Simulation summary

r2SCAN meta-GGA gives F1 La4 N3 [Cmmm] a calculated band gap of 0.00 eV.
r2SCAN meta-GGA predicts that LaCu3Si2 [C2/m] has a calculated band gap of 0.00 eV.
HSE06 hybrid DFT predicts that Be1 Cd1 S2 [I-42d] has a calculated band gap of 3.53 eV.
HSE06 hybrid DFT predicts that Tl2CdGeBr6 [R3] has a calculated band gap of 2.38 eV.
r²SCAN+U gives Co1 Cu2 F9 Rb3 [C2] a calculated band gap of 1.96 eV.
HSE06 hybrid DFT gives Cs8 Ni3 O8 [C2/m] a calculated band gap of 2.65 eV.
r²SCAN+rVV10 predicts that C$_2$H$_7$I$_3$N$_2$O$_2$ [P2$_1$/c] has a calculated band gap of 1.65 eV.
HSE06 hybrid DFT gives U4As3N4 [Amm2] a calculated band gap of 0.00 eV.
HSE06 hybrid DFT gives ordered Cd$_{0.5}$Zn$_{0.5}$S [Cm] a calculated band gap of 2.55 eV.
r2SCAN meta-GGA gives Sc2Mg2Au3 [R-3m] a calculated band gap of 0.00 eV.
HSE06 hybrid DFT gives Cu2 Mn1 S4 Tl1 [I-42m] a calculated band gap of 0.00 eV.
HSE06 hybrid DFT gives lead feldspar (PbAl$_2$Si$_2$O$_8$) [C2/c] a calculated band gap of 5.96 eV.
HSE06 hybrid DFT predicts that O3 S1 [Ama2] has a calculated band gap of 6.62 eV.
r2SCAN meta-GGA gives LiMgP [Pnma] a calculated band gap of 1.91 eV. In experiments on LiMgP (cubic MgAgAs type (C1b, half-Heusler), F-43m), the band gap is 2.3 eV (powder, 300 K, UV-Vis diffuse reflectance).
r2SCAN meta-GGA predicts that Ti2NbC [C2/m] has a calculated band gap of 0.00 eV.
HSE06 hybrid DFT predicts that O6 Sb1 Sc1 Ti1 [P-31c] has a calculated band gap of 4.44 eV.
r²SCAN+rVV10 predicts that Au1 C1 N1 [P6mm] has a calculated band gap of 1.00 eV.
r2SCAN meta-GGA predicts that Cr1 Ga2 Hf1 [Pnma] has a calculated band gap of 0.00 eV.
HSE06 hybrid DFT gives Co1 Li1 Pt1 S4 [Imma] a calculated band gap of 1.58 eV.
HSE06 hybrid DFT gives Cs2RbAg3Bi2 [R-3m] a calculated band gap of 1.60 eV.
HSE06 hybrid DFT gives Ge1 Li2 Ra1 S4 [I-42m] a calculated band gap of 3.36 eV.
HSE06 hybrid DFT gives Cl4 Mg1 Na1 Rb1 [P2$_1$/m] a calculated band gap of 6.27 eV.
HSE06 hybrid DFT gives Bi1 Br6 Tb1 [C2] (remark: 4f levels left out) a calculated band gap of 4.39 eV.
HSE06 hybrid DFT predicts that Bi2 O3 [Pbcn] has a calculated band gap of 3.38 eV. When Bi2 O3 (α) is measured, the band gap is 2.85 eV (indirect).
r²SCAN+rVV10 predicts that ordered Mg$_{0.5}$Cd$_{0.5}$Br$_2$ [C2/m] has a calculated band gap of 3.73 eV.
r²SCAN+rVV10 predicts that Cs1 Cu1 Te3 [C2/c] has a calculated band gap of 0.17 eV.
r2SCAN meta-GGA gives La6CoAu2 [P21/c] a calculated band gap of 0.00 eV.
HSE06 hybrid DFT predicts that Ca5 Cl1 Cr3 O12 [P6$_3$] has a calculated band gap of 2.38 eV.
HSE06 hybrid DFT predicts that Am2 B3 Na3 O9 [Amm2] has a calculated band gap of 3.13 eV.
HSE06 hybrid DFT gives RbLi(BH4)2 [Cmc21] a calculated band gap of 7.10 eV.
HSE06 hybrid DFT gives Se3 Sr2 Zn1 [Pnma] a calculated band gap of 2.89 eV.
HSE06 hybrid DFT predicts that As3 Gd1 Y2 [P-3m1] has a calculated band gap of 0.00 eV.